DFT results

| formula | space group | system | theory | remark | atomic volume [Å³ per atom] | lab value |
|---|---|---|---|---|---|---|
| GdRhAgIn3 | Pmma | - | PBE+U | - | 22.2 | - |
| SrAl2ZrO6 | I-42m | at 5 GPa | rigid-ion Morse (force field) | - | 10.1 | - |
| Y6CoBr10 | P-1 | - | PBEsol | - | 30.0 | - |
| Hf2ZrNbO8 | P-4m2 | +0.5% biaxial strain in the (110) plane | PBEsol | - | 10.8 | - |
| SnMoS5 | Pmn21 | - | PBEsol | - | 27.0 | - |
| MnSnS3 | R3 | - | MACE-MPA-0 (machine-learned potential) | - | 22.0 | - |
| InGaPSb | P3m1 | -0.5% biaxial strain in the (0001) plane | PBE | - | 27.9 | - |
| LiNiO2 (lithium nickel dioxide) | I41/amd | - | MACE-MPA-0 (machine-learned potential) | - | 8.8 | - |
| GaNbO4 | Cmmm | at 15 GPa | PBEsol | - | 10.2 | GaNbO4 (C2) at ambient pressure: volume 12.59 Å³/atom (diffraction) |
| PdCd3 | Pm-3m | - | PBE | - | 19.3 | - |
| zinc-blende Sn0.5Ge0.5 | - | - | LDA | - | 27.8 | - |
| CoAl7 | Pmmm | +1.5% biaxial strain in the (001) plane | PBEsol | - | 15.0 | - |
| PtSTe | P-6m2 | - | optB88-vdW | - | 22.7 | - |
| ZnSiN2 | P-6m2 | at 6 GPa | rev-vdW-DF2 | - | 11.1 | - |
| PbMg2I6 | R3m | -2.4% uniaxial strain along [0001] | PBE+D3(BJ) | - | 35.4 | - |
| Ni3Sn2Sb2 | C2/m | - | PET-OMat-S (machine-learned potential) | - | 18.5 | - |
| lonsdaleite (C) | P63/mmc | +1.6% biaxial strain in the (0001) plane | SevenNet-0 (machine-learned potential) | - | 5.9 | unstrained C (P63/mmc): volume 5.56 Å³/atom (diffraction) |
| In2AlP2As | P3m1 | - | PBEsol | - | 24.5 | - |
| wurtzite magnesium selenide | - | - | PBEsol | - | 26.1 | - |
| beta-indium sesquiselenide | R-3m | - | PBE+D4 | - | 24.9 | volume 27.85 Å³/atom (diffraction) |
| Co3PbN | Pm-3m | - | revPBE | doubtful | 12.4 | - |
| GeO2 (germanium(IV) oxide) | Cc | -0.75% biaxial strain in the (001) plane | PET-OMAD-S (machine-learned potential) | - | 16.1 | unstrained GeO2 (P42/mnm): volume 9.21 Å³/atom (diffraction) |
| ordered Ga0.5Al0.5Sb | P3m1 | - | PBE | - | 30.1 | - |
| dyscrasite (Ag3Sb) | Pmm2 | - | SevenNet-l3i5 (machine-learned potential) | doubtful: it relaxed to a cell whose proportions differ from the given one's by over 8% | 20.3 | volume 18.93 Å³/atom (diffraction) |
| ZrRu2 | P63/mmc | - | r2SCAN | - | 16.4 | volume 16.23 Å³/atom (diffraction) |
| FeI2 | P-3m1 | -3% biaxial strain in the (0001) plane | rev-vdW-DF2 | - | 28.7 | - |
| W2MoSi6 | C2/m | +1% biaxial strain in the (010) plane | r²SCAN+SOC | - | 13.6 | - |
| Ca2ZrRuO6 | Fm-3m | - | PBEsol | - | 12.5 | - |
| corundum-type gallium sesquioxide | - | - | MACE-MPA-0 (machine-learned potential) | - | 10.0 | Ga2O3 (C2/m): volume 10.44 Å³/atom (273 K, diffraction) |
| cubic SrVO3 | Pm-3m | no spin | r2SCAN | - | 11.3 | SrVO3 (Pm-3m): volume 11.33 Å³/atom (diffraction) |
| wurtzite GaAs | P63mc | - | GFN1-xTB (tight binding) | - | 24.1 | GaAs (F-43m): volume 22.59 Å³/atom (diffraction) |
| CuNi2O3 | C2/m | - | MACE-MPA-0 (machine-learned potential) | - | 9.5 | - |